Q: What does MACE-MPA-0 (machine-learned potential) give for orthorhombic ruthenium diboride (+1% uniaxial deformation along [001])?
A: The volume is 8.9 Å³/atom.
Experimentally, unstrained RuB2 (Pmmn) has a volume of 8.97 Å³/atom (diffraction).